DFT results

Calculations on Pt4SeS3 (space group I-42m) with r2SCAN meta-GGA yield a total magnetic moment per atom of 0.0 Bohr magnetons per atom.

Calculations on Mn2Ba2P2O (space group P63/mmc) with r2SCAN+rVV10 yield a ΔE_f of -1.4 eV/atom.

Calculations on ordered Ba0.5Ca0.5TiO3 (space group P4/mmm) with r2SCANh yield a total magnetic moment per atom of 0.0 Bohr magnetons per atom.

With TASK, we obtain for WSnCu6S8 (space group F-43m) a calculated bandgap energy of 1.1 eV.

Calculations on ordered KTe0.5S1.5 (space group P21/c) with r2SCAN meta-GGA yield a maximum directional lattice thermal conductivity at room temperature from the Boltzmann transport equation with r2SCAN of 0.80 W/(m K) and a relative increase in r²SCAN κ_lat at room temperature on removing phonon-isotope scattering of 0.3 %.

With AMSET without the carriers' screening of phonons (r2SCAN's bands fitted to HSE06's, with spin-orbit coupling), we obtain for CdAg2GeS4 (space group Pmn21) a relative contribution of polar optical phonons to hole scattering in the pure crystal at 600 K of 91 %, a thermoelectric power factor (PF) anisotropy ratio, best/worst axis, with hole doping optimized for the best axis (AMSET, T = 600 K) of 3.5, a peak thermoelectric power factor (PF) for holes along the most favorable axis calculated with AMSET at 600 K of 9.8 μW/(cm K²), a p-type conductivity at p = 10¹⁹ cm⁻³ and 600 K (AMSET) of 8 S/cm and a hole mobility at p = 10¹⁹ cm⁻³ and 600 K (AMSET) of 5 cm2/V·s.

Calculations on cadmium indium sulfide (space group Fd-3m) with r2SCAN+rVV10 yield a calculated bandgap energy of 1.8 eV. When it is measured, the band gap is 2.35 eV (single crystal, room-temperature optical absorption).

With r2SCAN+rVV10, from the optical spectrum, we obtain for TaZr4C4 (space group I4/m) a conduction-electron plasma energy of 3.71 eV.